[OFR2] V2WC (Cmcm, orthorhombic), +1% uniaxial strain along [100]: density of electronic states g(E) within roughly 0.2 eV on either side of the Fermi level = 0.474 states/eV per atom
[HLE16] Li3AgI4 (Pc): reciprocal of the direction-averaged inverse hole effective mass = 1.470 mₑ
[vdW-DF] NaLi2Ba3SbBi2 (Cm, monoclinic): reciprocal of the direction-averaged inverse hole effective mass = 0.190 mₑ
[HSE06+D3] C18H12F4 (P-1), +2% uniaxial strain along [010]: calculated Eg^dir = 2.334 eV, strain-induced change in total energy = -0.158 meV/atom, σ_uniaxial (tensile > 0) = 0.071 GPa
[DFT-LDA] Sc4PAsBi2 (Cmmm, orthorhombic), P2/m order with 62% unlike pairs: calculated band-gap energy = 0.00 eV
[DFT (PBEsol)] L12 Pt3Cr (Pm-3m, cubic), +1.5% biaxial strain in the (110) plane: mL (most magnetic element) = 0.163 μB, strain-induced change in total energy = 9.003 meV/atom, avg. in-plane stress (+ = tension) = 6.700 GPa
[r2SCAN meta-GGA] GaAl3Zr2 (Fmmm, orthorhombic): calculated band-gap energy = 0.00 eV
[r2SCAN meta-GGA] Al3Fe5 (Cmmm, orthorhombic), +1.5% uniaxial strain along [001], other dimensions held (remark: doubtful: it relaxed to a cell whose proportions differ from the given one's by over 8%): reflectance at 589 nm = 50.29 %, n(589 nm) = 2.963, Im(ñ) at 589 nm = 2.852, n(193 nm) = 1.847, Im(ñ) at 193 nm = 2.019
[PET-OMat-S (machine-learned potential)] Ba2GdNbO6 (Fm-3m): V/N = 16.0 A^3/atom [measured: Ba2GdNbO6 (I4/m): volume 15.33 Å³/atom (diffraction)]
[PET-OMat-S (machine-learned potential)] Al3AgTi2 (P63/mmc, hexagonal): ΔHf = -0.30 eV/atom
[HSE06 hybrid DFT] potassium manganese chloride (KMnCl3) (Pm-3m, cubic), at 2 GPa: reciprocal of the direction-averaged inverse hole effective mass = 1.041 mₑ, largest local magnetic moment (spin contribution) = 4.530 μB [measured: KMnCl3 (orthorhombic, Pnma) at ambient pressure: ordered moment 3.78 μB (for Mn, 1.4 K)]
[HSE06 hybrid DFT] In3Ag2Y2 (C2/m, monoclinic): density of electronic states g(E) within roughly 0.2 eV on either side of the Fermi level = 0.346 states/eV per atom
[vdW-DF] NbRuIrCu (Pmmm), +2.4% biaxial strain in the (001) plane: density of electronic states g(E) within roughly 0.2 eV on either side of the Fermi level = 0.993 states/eV per atom, mean magnitude of the group velocity on the Fermi surface = 2.809 10⁵ m/s, strain-induced change in total energy = 15.28 meV/atom, avg. in-plane stress (+ = tension) = 6.713 GPa
[r2SCAN+rVV10] V4Mn (I4/m): V/N = 12.5 A^3/atom
[r2SCAN+SOC] Bi2Pb7 (P-31m, trigonal) (remark: doubtful: the k-mesh, or the interpolation on it, may be too coarse): density of electronic states g(E) within roughly 0.2 eV on either side of the Fermi level = 0.630 states/eV per atom
[PET-MAD-S 1.6 (machine-learned potential)] ZrCuN2 (P3m1, trigonal): ΔHf = -0.77 eV/atom
[optB88-vdW] IrPbBaGe2 (I4mm, tetragonal): ΔHf = -0.45 eV/atom
[HSE06 hybrid DFT] Rb2Sb2TeSe3 (P1, triclinic): calculated band-gap energy = 1.97 eV
[SevenNet-l3i5 (machine-learned potential)] Ru3HfC (Pm-3m, cubic), +0.8% biaxial strain in the (110) plane: strain-induced change in total energy = 1.729 meV/atom, avg. in-plane stress (+ = tension) = 2.539 GPa
[r2SCAN meta-GGA] ZnCu2GeSTe3 (Amm2, orthorhombic), at 3 GPa: density of electronic states g(E) within roughly 0.4 eV on either side of the Fermi level = 0.286 states/eV per atom
[DFT (PBEsol)] NaCl-type tin selenide, +1.5% biaxial strain in the (111) plane: a-axis length = 5.975 Å, density = 6.159 g/cm3, mean nearest-neighbor separation = 2.988 Å, shortest Se–neighbor distance in the first coordination shell = 2.988 Å, longest center-to-vertex distance in the Se coordination polyhedron = 2.988 Å, strain component in the direction normal to (111) = -1.624 % [measured: unstrained SnSe (NaCl type, Fm-3m): a = 6.023 Å; unstrained SnSe (orthorhombic, Pnma): density 6.179 g/cm³ (300 K)]
[DFT (PBEsol)] MnHf4 (Ibam, orthorhombic), -0.5% biaxial strain in the (001) plane: magnetization M = 0.10 μB per atom
[HSE06 hybrid DFT] WCuO3F2 (P21/m, monoclinic), at 4 GPa: magnetization M = 0.14 μB per atom
[TPSS] Co5Cu (P2/m), -1.5% biaxial strain in the (010) plane: density of electronic states g(E) within roughly 0.2 eV on either side of the Fermi level = 0.964 states/eV per atom, spin polarisation near the Fermi level = -68.14 %, largest local magnetic moment (spin contribution) = 1.620 μB
[PET-OMat-S (machine-learned potential)] Nb5V4 (I4/mmm, tetragonal): stiffness matrix element C11 = 211.9 GPa, stiffness matrix element C12 = 145.5 GPa, stiffness matrix element C13 = 142.0 GPa, stiffness matrix element C33 = 209.2 GPa, stiffness matrix element C44 = -12.32 GPa
[HISS] Sn2Cu3Pd4 (C2/m, monoclinic), +2% biaxial strain in the (100) plane (remark: doubtful): strain-induced change in total energy = 8.747 meV/atom
[DFT (PBEsol)] CdAg3 (Pm-3m, cubic), on the lattice of Ag3In (remark: doubtful): mean magnitude of the group velocity on the Fermi surface = 12.71 10⁵ m/s
[r2SCAN+D4] C3H5N3O8 (Cmc21), at 2 GPa (remark: doubtful): effective mass of electrons = 6.38 mₑ
[evGW0@PBEsol] Pb5S2SeTe2 (I4mm, tetragonal), at 2 GPa: calculated Eg^dir = 0.580 eV
[OFR2] Ru2LiP (Cmcm, orthorhombic): calculated band-gap energy = 0.00 eV
[r2SCAN meta-GGA] Zn3Cr (I4/mmm, tetragonal): magnetization M = 0.85 μB per atom
[DFT-LDA] Mn2U (Imma, orthorhombic): V/N = 13.3 A^3/atom [measured: volume 15.13 Å³/atom (diffraction)]